Co5Ni2RhRu2 (R-3m, no. 166)
functional: r2SCAN
formation energy from the elements: 0.11 eV/atom

AlB2N2P (P3m1)
functional: PET-OMAD-S (machine-learned potential)
V/N: 9.4 Å³ per atom

AgPt (Pm-3m, no. 221)
functional: LDA
electronic density of states near the Fermi level (within about 0.2 eV): 1.245 states/eV per atom
average band velocity magnitude at E_F: 3.126 10⁵ m/s

ordered Hf0.5Ti2.5Si2 (P4/m, no. 83)
functional: mBEEF
formation energy from the elements: -0.71 eV/atom

AlCo2Fe (P4/mmm, no. 123), constrained to the FeCo2Sn lattice
functional: r2SCAN
electronic density of states near the Fermi level (within about 0.2 eV): 0.699 states/eV per atom
average band velocity magnitude at E_F: 2.694 10⁵ m/s
electron spin polarization in an energy window around E_F: -51.91 %
maximum spin magnetic moment on a single atom: 3.043 μ_B
expt.: CoFe0.5Al0.5 (Pm-3m): ordered moment = 2.68 μB (film, 10 nm, for Fe, 300 K, XMCD sum rules)

alpha-KrF2 (I4/mmm), at 4 GPa
functional: HSE06+D3
volumetric strain: -19.79 %

YInTa2O8 (P2)
functional: PBEsol
energy at which optical absorption first reaches 10 per micrometre: 4.232 eV
R at 589 nm: 16.01 %
refractive index n (λ = 589 nm): 2.334
extinction coefficient at 589 nm: 0.000
refractive index n (λ = 193 nm): 2.002
extinction coefficient at 193 nm: 1.449

Al6NPAs4 (Pm)
functional: LDA
electronic density of states near the Fermi level (within about 0.4 eV): 0.031 states/eV per atom

CH4 (I-43m, no. 217), at p = 1 GPa
functional: r2SCAN+D3(BJ)
remark: without LO-TO splitting
highest phonon wavenumber at q = 0 (without LO–TO splitting): 3167 cm-1

AgPdTi8Zn2 (I4/mmm, no. 139), uniaxial [001] strain of -1%
functional: r2SCAN
mean transverse strain ε_trans: 0.422 %

Cd2Sn2HgTe5 (P1)
functional: PBEsol
electronic density of states near the Fermi level (within about 0.4 eV): 0.285 states/eV per atom
total energy with respect to the C2/m-ordered phase: 0.784 meV atom⁻¹

BFe6N2 (P-31m, no. 162), at p = 15 GPa
functional: PBEsol
magnetic moment per atom: 0.98 μB per atom

Al2O5Sr2 (Immm, no. 71)
functional: DD-RSH-CAM
theoretical VBM–CBM gap: 6.22 eV

LaSeH (P-6m2)
functional: MACE-MPA-0+D3(BJ) (machine-learned potential)
shear modulus (VRH average): 54.71 GPa
polycrystalline Young's modulus (Hill): 134.3 GPa
elastic tensor component C11: 155.4 GPa
elastic tensor component C12: 59.14 GPa
elastic tensor component C13: 38.37 GPa
elastic tensor component C33: 157.5 GPa

Nb2TaMo6 (C2/m), -4.5% uniaxial strain along [100], other dimensions held
functional: r2SCAN-L
electronic density of states near the Fermi level (within about 0.2 eV): 0.506 states/eV per atom

BaCoC2O6 (R-3m), no spin
functional: PBEsol
V/N: 11.4 Å³ per atom

ZrIr3Ga2 (P4/mmm), at 5 GPa
functional: PBEsol
remark: doubtful
elastic tensor component C11: 387.2 GPa
elastic tensor component C12: 175.7 GPa

CMn2NiZn (P4/mmm, no. 123)
functional: PBEsol+DMFT
theoretical VBM–CBM gap: 0.00 eV

MnPSr (P4/nmm, no. 129), at p = 1.5 GPa
functional: PBEsol+SOC
magnetic moment per atom: 0.51 μB per atom

Ba2LiO2F (R-3m)
functional: SevenNet-0 (machine-learned potential)
V/N: 22.8 Å³ per atom

orthorhombic tridymite (SiO2) (C2221), +2% uniaxial strain along [100]
functional: MS-B86bl
theoretical VBM–CBM gap: 6.19 eV
expt.: unstrained SiO2 (amorphous): band gap = 8.9 eV (approximate)

Hf4Zr4Mo3WIr4 (P-43m), -1.5% biaxial strain in the (001) plane
functional: r2SCAN
calculated density: 13.87 g/cm³
⟨d_NN⟩: 2.823 Å
shortest Mo–neighbor distance in the first coordination shell: 2.823 Å
maximum distance from Mo to its first-shell neighbors: 2.825 Å
lattice strain Δd/d_0 of the (001) planes: 1.131 %

ordered Cd0.5Hg0.5Se0.25Te0.75 (P1, no. 1)
functional: HSE06
remark: doubtful: it includes the strain energy of another functional's geometry
total energy with respect to the Amm2-ordered phase: 4.024 meV atom⁻¹

CoFe5Ni (Cm, no. 8), -4.5% (100) biaxial strain
functional: WC
magnetic moment per atom: 2.18 μB per atom